- chromium molybdenum fluoride (CrMoF$_{6}$) (R$\bar{3}$, no. 148): r2SCAN+U D$_{calc}$ 4.23 g/cm^3, signed distance to the hull of all other phases (positive above) -6 meV per atom
- sodium beryllium phosphide (NaBeP) (P4/nmm, no. 129): HSE06, on the structure from r2SCAN+rVV10 electronic contribution to the relative permittivity at the HSE06 level 6.60
- La$_{2}$Pd$_{9}$Zn$_{2}$Al$_{6}$ intermetallic (R$\bar{3}$m, no. 166): PBE net spin moment 0.00 μB per atom
- Nd$_{2}$O$_{2}$S (P$\bar{3}$m1, no. 164): HSE06 (remark: 4f levels left out) calculated minimum direct energy gap 4.48 eV
- NpCoP (P-6m2): the free ion's multiplets effective magnetic moment of the free f ion at 300 K 2.9 μ_B
- potassium titanium fluoride (KTiF$_{3}$) (C2/m, no. 12): r2SCAN+U net spin moment 0.00 μB per atom
- K$_{2}$Ag$_{2}$SiTe$_{4}$ (Ibam, no. 72): r2SCAN+rVV10 D$_{calc}$ 4.89 g/cm^3, signed distance to the hull of all other phases (positive above) 12 meV per atom, cohesive energy of the solid 3.10 eV/atom
- dolomite-type Mg$_{0.5}$Cd$_{0.5}$CO$_{3}$ (R$\bar{3}$, no. 148): HSE06 calculated energy gap 5.62 eV
- YFe$_{3}$Co$_{2}$ intermetallic (Imm2, no. 44): r²SCAN heat of formation -0.03 eV/atom
- cesium gallium oxide (CsGaO$_{2}$) (I$\bar{4}$2d, no. 122): PBE D$_{calc}$ 5.30 g/cm^3, signed distance to the hull of all other phases (positive above) -111 meV per atom, cohesive energy of the solid 4.14 eV/atom
- Y$_{2}$Au$_{5}$In intermetallic (P4/mmm, no. 123): r²SCAN D$_{calc}$ 12.93 g/cm^3, cohesive energy of the solid 4.20 eV/atom, DOS at E$_{F}$ 0.44 per eV per atom
- barium lutetium fluoride (BaLu$_{2}$F$_{8}$) (C2, no. 5): PBE0 heat of formation -4.15 eV/atom
- CNI (R3m, no. 160): r2SCAN+D4 D$_{calc}$ 3.27 g/cm^3, signed distance to the hull of all other phases (positive above) 595 meV per atom
- WMoC (Pca21): r²SCAN net spin moment 0.00 μB per atom
- BaZnAsF (P4/nmm, no. 129): HSE06 calculated energy gap 1.01 eV
- LaWO$_{3}$N (P1, no. 1): r2SCAN+rVV10 net spin moment 0.00 μB per atom
- TlNO$_{3}$ (Pnma, no. 62): PBEsol D$_{calc}$ 5.65 g/cm^3 [observed: TlNO3 (orthorhombic, Pnma): density 5.56 g/cm³ (single crystal)]
- GdAuTl intermetallic (F$\bar{4}$3m, no. 216): r²SCAN heat of formation -0.59 eV/atom
- Fe$_{2}$NiBe$_{3}$ intermetallic (R$\bar{3}$m, no. 166): r²SCAN mean atomic volume 9.3 Å³/atom
- barium magnesium antimonide (BaMg$_{2}$Sb$_{2}$) (P$\bar{3}$m1, no. 164): r2SCANh heat of formation -1.01 eV/atom
- cesium silver indium bromide (Cs$_{2}$AgInBr$_{6}$) (I$\bar{4}$2m, no. 121): HSEsol mean atomic volume 42.7 Å³/atom
- scheelite-type YCrO$_{4}$: r²SCAN mean atomic volume 11.7 Å³/atom [observed: YCrO4 (I41/amd): volume 13.17 Å³/atom (diffraction)]
- zinc platinum oxide (ZnPtO$_{3}$) (R$\bar{3}$, no. 148): HSE06 calculated minimum direct energy gap 3.51 eV, D$_{calc}$ 9.45 g/cm^3, signed distance to the hull of all other phases (positive above) 37 meV per atom
- Lu$_{4}$N$_{2}$S$_{3}$ (Pnnm, no. 58): HSE06 calculated energy gap 2.12 eV